Computed values

wolframite-type MnWO₄ by r2SCAN+rVV10 -> density ρ 7.44 g cm⁻³, energy above the lowest-energy combination of other phases -101 meV atom⁻¹, crystal binding energy relative to isolated atoms 6.22 eV per atom; vs observed: density 7.2 g/cm³ (huebnerite, mineral, from specific gravity)
Cd₃ZnO₄ [No. 31] by HSE06 -> calculated minimum direct band gap 1.31 eV, density ρ 6.42 g cm⁻³, energy above the lowest-energy combination of other phases 18 meV atom⁻¹; vs observed: Cd3ZnO4 (alloy, Fm-3m): optical gap 2.8 eV
MnFe3Si4 [R3], gap: HSE06, wavelength: 248, period: 100, width: 30, height: 125 by r2SCAN, with independent particles -> index of refraction of the film at 248 nm 3.10, imaginary part of the film's refractive index at 248 nm 1.76
SnS₂ [No. 227] by r²SCAN -> net magnetic moment μ 0.0 μB per atom
CoNiSi₄ [No. 123] by r²SCAN -> rigidity modulus 88 GPa, Young's modulus 228 GPa
C49 ZrSi₂ by r²SCAN -> electrical resistivity of a square nanowire 8 nm wide at 300 K (r2SCAN, with any SOC correction) 32.0 micro-ohm cm, r2SCAN Drude scattering time τ of electrons at 300 K, including any SOC correction 20.5 fs, phonon contribution to the resistivity at 77 K from Ziman's formula with the r2SCAN functional and any spin-orbit coupling (SOC) correction 1.39 micro-ohm cm, plasma frequency (r2SCAN, with any SOC correction) 3.74 eV, temperature coefficient of the phonon-limited resistivity at 300 K 0.411 % per K, maximum-to-minimum directional resistivity ratio from r2SCAN with any spin-orbit coupling correction 2.79
Fe₄CoAl₂ [No. 139] by r²SCAN -> volume per atom 12 Å³ per atom
Th₅SbTe₄ [No. 87] by r2SCAN+rVV10 -> density ρ 9.49 g cm⁻³, energy above the lowest-energy combination of other phases 74 meV atom⁻¹, crystal binding energy relative to isolated atoms 5.62 eV per atom, density of states at the Fermi level 0.82 per eV per atom
V₆MnGa [No. 123] by r²SCAN -> volume per atom 13 Å³ per atom
Hf4CdZn [Cmmm] by r²SCAN -> net magnetic moment μ 0.0 μB per atom
Cu2CdSnTe3S [Cm] by r2SCAN+rVV10 -> density ρ 5.88 g cm⁻³, energy above the lowest-energy combination of other phases 32 meV atom⁻¹, crystal binding energy relative to isolated atoms 3.25 eV per atom
Hg₃ZnS₄ [No. 121] by r2SCAN+rVV10 -> net magnetic moment μ 0.0 μB per atom
Sc₄OsPt₃ [No. 123] by r²SCAN -> net magnetic moment μ 0.0 μB per atom
TbMnO3 [Pnma] by r²SCAN -> formation energy -3.0 eV per atom
ZnTeO₄ [No. 13] by HSE06 -> lattice thermal conductivity (LTC) along the highest-LTC direction, HSE06-BTE, 300 K 6.02 W/(m·K)
Sc₂NiSi [No. 38] by r²SCAN -> net magnetic moment μ 0.0 μB per atom
half-Heusler TaCoSn [No. 216] by r²SCAN -> bulk elastic modulus 180 GPa
AgCd₂AlTe₄ [No. 82] by r²SCAN -> rigidity modulus 15 GPa, Young's modulus 42 GPa
TiTa₃ [No. 71] by r²SCAN -> current spin polarization (I_maj − I_min)/(I_maj + I_min) 0.00 %, smallest principal value of the plasma frequency tensor 4.49 eV, maximum plasma frequency over all directions 5.95 eV, ρ_0λ 7.2 10⁻¹⁶ Ω m², minimum ρλ over the transport axes 5.5 10⁻¹⁶ Ω m², resistivity times electron mean free path along the axis where the product is largest 8.8 10⁻¹⁶ Ω m²
Mo₃Cr [No. 225] by r²SCAN -> root mean square Fermi velocity 5.87 10⁵ m/s, plasma frequency ω_p along a 5.43 eV, ħω_p,b 5.43 eV, plasma frequency ω_p along c 5.43 eV
Ca5GeSi2 [I4/mcm] by PBEsol -> volume per atom 26 Å³ per atom
Er2TeO6 [P42/mnm] by HSE06 (remark: 4f levels left out) -> calculated minimum direct band gap 4.69 eV, calculated SOC-corrected band gap 4.69 eV
Ba₂Pd₂Sn [No. 71] by r2SCAN+rVV10 -> formation energy -0.7 eV per atom
Hf₂CuSi₄ [No. 63] by r²SCAN -> formation energy -0.5 eV per atom